Calculated properties

TiGeO4 in Cmmm was studied in rigid-ion Morse (force field), where its K0 equals 253 GPa.

LiSrHfNbO6 in F-43m was studied in PBEsol (remark: doubtful), where its reciprocal of the direction-averaged inverse hole effective mass equals 1.464 m0.

the Fe-Ni compound Fe3Ni7 in C2/m (+1.5% equibiaxial strain in (001)) was studied in MEAM (force field), where its volume equals 11.5 Å³ per atom.

the Sc-Zr-Co compound Sc2Zr3Co2 in C2/m was studied in HSE06, where its volume equals 19.6 Å³ per atom.

In the lab, Ba2CdAs2 (Cmc21) shows a volume of 32.18 Å³/atom (150 K, diffraction). Ba2CdAs2 in Ibam was studied in r2SCAN, where its volume equals 32.9 Å³ per atom.

the yttrium lead boride Y3PbB in Pm-3m was studied in PBEsol, where its ρ_calc equals 6.508 g cm⁻³, its average nearest-neighbour interatomic distance equals 2.697 angstrom, its lattice parameter a equals 4.982 angstrom and its average of the 2 shortest interatomic distances from the Y site equals 2.491 angstrom.

In experiments on C10H8Cl2CuI2N2 (P-1), the volume is 13.66 Å³/atom (120 K, diffraction). C10H8Cl2CuI2N2 in P-1 was studied in rVV10, where its volume equals 13.4 Å³ per atom.

the gallium aluminum arsenide GaAlAs2 in Cm was studied in PBE0@PBE, where its calculated Eg equals 2.35 eV.

Nb2MoWO10 in P-4m2 was studied in r2SCAN, where its lattice parameter a equals 7.016 angstrom, its unit-cell edge length c equals 4.007 angstrom, its ρ_calc equals 5.266 g cm⁻³ and its average nearest-neighbour interatomic distance equals 1.805 angstrom.

CaCdPH in R-3m (keeping the CaZnPH lattice) was studied in PBEsol (remark: doubtful: the gap is so narrow that the bands may be inverted), where its reciprocal of the direction-averaged inverse hole effective mass equals 0.234 m0.

Within PET-MAD-S 1.6 (machine-learned potential), the iridium mercury sulfide IrHgS4 in P2/m (remark: without LO-TO splitting) is found to have an ω_max(Γ) of 440 1/cm.

Within LDA, the hafnium palladium sulfide Hf2PdS6 in P-1 (remark: doubtful: it includes the strain energy of another functional's geometry) is found to have a formation energy per atom of -1.16 eV atom⁻¹.

the Co-Pt compound Co8Pt in I4/mmm was studied in r2SCAN, where its ρ_calc equals 10.76 g cm⁻³, its average nearest-neighbour interatomic distance equals 2.463 angstrom, its lattice parameter a equals 7.605 angstrom, its unit-cell edge length c equals 3.556 angstrom and its average of the 12 shortest interatomic distances from the Pt site equals 2.570 angstrom.

Within CHGNet 0.3.0 (machine-learned potential), GeTeF6 in R-3 (external pressure of 10 GPa) is found to have a volume of 12.6 Å³ per atom.

Within r2SCAN+D3(BJ), Ne in Fm-3m is found to have a Voigt-Reuss-Hill Poisson ratio ν_VRH of 0.271.

C3H5NS2 in P-1 (at 4.5 GPa) was studied in HSE06+D3, where its average electron effective mass equals 2.02 m0.

Within HSE06, the sodium titanium tungsten nitride Na2TiWN4 in I-4 is found to have a formation energy per atom of -0.81 eV atom⁻¹.

Within MACE-MPA-0 (machine-learned potential), the Rh-Pt-Ag compound RhPt6Ag3 in P3m1 is found to have a formation energy per atom of 0.02 eV atom⁻¹.

Within r2SCAN, the barium lutetium oxide Ba2Lu2O5 in Ima2 is found to have a lattice parameter a of 16.57 angstrom, a unit-cell parameter b of 6.326 angstrom, a unit-cell edge length c of 6.144 angstrom, a ρ_calc of 7.267 g cm⁻³ and an average nearest-neighbour interatomic distance of 2.256 angstrom.

Sr2Ca2AsBiO in I4mm (+3% equibiaxial strain in (110)) was studied in HLE17, where its calculated Eg^dir equals 1.540 eV.

Within G0W0+BSE, CsMg3ZnPAs2 in Pmm2 is found to have a median photon energy of the optical transitions of 4.391 eV.

Within HSE06, the Hf-Sn compound Hf3Sn2 in P4/mbm is found to have a volume of 22.1 Å³ per atom.

Within r2SCAN, the Fe-Pt compound FePt8 in I4/mmm is found to have a total magnetic moment per atom of 0.64 μB/atom.

Within PET-OMat-S (machine-learned potential), the Sc-Ir-Zn compound Sc3Ir4Zn in R-3m (remark: without LO-TO splitting) is found to have an ω_max(Γ) of 279 1/cm.

the iridium germanide IrGe in P63mc was studied in PBEsol, where its DOS within ~0.2 eV of EF equals 0.547 states/eV per atom, its average vF equals 5.648 10⁵ m/s and its energy relative to the Pnma phase equals 653.8 meV atom⁻¹.

the Ti-Ag compound TiAg5 in P4/mmm was studied in MACE-MPA-0 (machine-learned potential) (remark: without LO-TO splitting), where its ω_max(Γ) equals 192 1/cm.

Within MACE-MPA-0 (machine-learned potential), BeLi2GeSe4 in Ama2 (remark: doubtful: it relaxed to a cell whose proportions differ from the given one's by over 8%) is found to have a lowest optical-branch frequency at the BZ center (negative for an imaginary mode) of 43.33 1/cm.

Within PBEsol, SbInO3 in Pnma is found to have an optical absorption threshold at 10 per micron of 2.478 eV, a R(589 nm) of 24.32 %, a refractive index at 589 nm of 2.945, an extinction coefficient k at 589 nm of 0.049, a refractive index at 193 nm of 1.914 and an extinction coefficient k at 193 nm of 1.806.

Al2SbP in I-42d was studied in HSE06, where its lattice parameter a equals 10.00 angstrom, its unit-cell edge length c equals 8.249 angstrom, its ρ_calc equals 3.328 g cm⁻³, its average nearest-neighbour interatomic distance equals 2.453 angstrom, its d_min(Al–first shell) equals 2.399 angstrom and its maximum first-shell Al–neighbour separation r_max equals 2.624 angstrom.

Within r2SCAN+rVV10, ScSiGeTaO8 in I-4m2 is found to have a reciprocal of the direction-averaged inverse hole effective mass of 3.206 m0.

Within LDA, NbWCoCu in Pmm2 (on the lattice of NbWIrCu) is found to have a DOS within ~0.2 eV of EF of 0.804 states/eV per atom and an average vF of 3.207 10⁵ m/s.

the Fe-Co-Pd compound Fe3Co3Pd2 in P4mm (external pressure of 9 GPa) was studied in EAM (force field), where its volume equals 11.7 Å³ per atom.